{"compound": "Ag3Cu3Sn2", "space_group": "P-6m2", "method": "r²SCAN", "density of states within about 0.2 eV of the Fermi energy [states/eV per atom]": 0.253}
{"compound": "MoReS3Se", "system": "sheet, +0.5% biaxial strain in its plane", "method": "GGA-PBE", "calculated bandgap energy [eV]": 0.00}
{"compound": "SnSiC2", "space_group": "P-4m2", "method": "rSCAN", "V/N [Å³ per atom]": 12.9}
{"compound": "Nb4CP3", "space_group": "Pmmm", "system": "at 20 GPa", "method": "GGA-PBEsol", "maximum first-shell bond length around carbon [Å]": 2.383, "volume change [%]": -8.286}
{"compound": "GaAlNAs", "space_group": "P3m1", "system": "under biaxial strain of -0.8% in the (0001) plane", "method": "GGA-PBEsol", "density of states within about 0.2 eV of the Fermi energy [states/eV per atom]": 0.149, "elastic strain energy [meV/atom]": 1.469, "avg. in-plane stress (+ = tension) [GPa]": -1.547}
{"compound": "Mg2CdZnO4", "space_group": "P3m1", "system": "P3m1 order with 10% unlike pairs", "method": "MACE-MPA-0+D3(BJ) (machine-learned potential)", "energy difference ΔE with respect to the P3m1 arrangement having 40% dissimilar-atom pairs [meV/atom]": 6.286}
{"compound": "C5Si7", "space_group": "Cm", "method": "PET-MAD-S 1.6 (machine-learned potential)", "polycrystalline shear modulus in the Voigt-Reuss-Hill approximation [GPa]": 109.2, "Young's modulus (Voigt–Reuss–Hill average) [GPa]": 266.7, "Poisson's ratio ν_H in the Hill approximation": 0.221, "aggregate compressional wave velocity V_P [km s⁻¹]": 10.15, "polycrystalline transverse sound velocity [km s⁻¹]": 6.071, "Debye temperature from elastic wave velocities [K]": 873.9}
{"compound": "MgSnAs2", "space_group": "R3m", "system": "uniaxial strain ∥ [0001]: -3%", "method": "GGA-PBE", "elastic strain energy [meV/atom]": 4.995, "σ (uniaxial, tension positive) [GPa]": -1.832}
{"compound": "In2PBr", "space_group": "R3m", "method": "PBE+D3(BJ)", "bulk modulus [GPa]": 22}
{"compound": "ZrS2", "space_group": "Pca21", "system": "at 7.5 GPa", "method": "r²SCAN", "V/N [Å³ per atom]": 18.8}
{"compound": "bcc gold", "lab value": "Au (Fm-3m): volume = 16.88 Å³/atom (293 K, diffraction)", "method": "r²SCAN+rVV10", "V/N [Å³ per atom]": 17.4}
{"compound": "ordered WSe1.5S0.5", "system": "nanosheet", "method": "GGA-PBEsol", "hole conductivity effective mass (directional harmonic mean) [m_0]": 0.438}
{"compound": "GaAl2F9", "space_group": "P4/mmm", "system": "-1% uniaxial strain along [110]", "method": "GGA-PBEsol", "V/N [Å³ per atom]": 12.6}
{"compound": "CaMgCd2Cl8", "space_group": "P2/m", "system": "+3.38% shear deformation between [010] and [100]", "method": "PBE+D3(BJ)", "average nearest-neighbour interatomic distance [Å]": 2.598, "shortest Cd nearest-neighbour distance [Å]": 2.623, "maximum first-shell bond length around cadmium [Å]": 2.688}
{"compound": "3C-SiC", "space_group": "F-43m", "system": "+1% biaxial strain in the (001) plane", "lab value": "unstrained SiC (F-43m): volume = 10.35 Å³/atom (diffraction)", "method": "MACE-MPA-0 (machine-learned potential)", "V/N [Å³ per atom]": 10.7}
{"compound": "CdMg2Bi2", "space_group": "P-3m1", "method": "SevenNet-l3i5 (machine-learned potential)", "heat of formation [eV per atom]": -0.09}
{"compound": "Mn3Co3Pt2", "space_group": "P4mm", "system": "+2.4% uniaxial strain along [110]", "method": "r²SCAN", "remark": "not the ground state", "magnetic moment per atom [μ_B/atom]": 2.27}
{"compound": "MnZn3SeTe3", "space_group": "Amm2", "method": "BLYP", "remark": "doubtful: it includes the strain energy of another functional's geometry", "heat of formation [eV per atom]": -0.48}
{"compound": "Pb3S2Se", "space_group": "P-3m1", "system": "-3% biaxial strain in the (0001) plane", "method": "GGA-PBEsol", "strain perpendicular to the (0001) plane [%]": 3.258}
{"compound": "Ca3CoVO6", "space_group": "C2/c", "method": "PBE+U", "cell length a [Å]": 8.836, "cell length b [Å]": 9.289, "length of lattice vector c [Å]": 6.515, "β angle of the conventional unit cell [degrees]": 92.90}
{"compound": "anatase titania", "method": "GGA-PBEsol", "total energy with respect to the Pnma structure [meV/atom]": -54.62}
{"compound": "SiSn", "space_group": "Pmma", "system": "-0.75% biaxial strain in the (001) plane", "method": "GGA-PBE", "maximum first-shell bond length around tin [Å]": 2.792, "strain perpendicular to the (001) plane [%]": 0.618}
{"compound": "Ti2Mo2CN3", "space_group": "Imm2", "method": "MACE-MPA-0 (machine-learned potential)", "V/N [Å³ per atom]": 10.0}
{"compound": "Zr2N2S", "space_group": "P6_3/mmc", "system": "at 3 GPa", "lab value": "Zr2N2S (P63/mmc) at ambient pressure: volume = 14.47 Å³/atom (diffraction)", "method": "PET-MAD-S 1.6+D3(BJ) (machine-learned potential)", "V/N [Å³ per atom]": 14.2}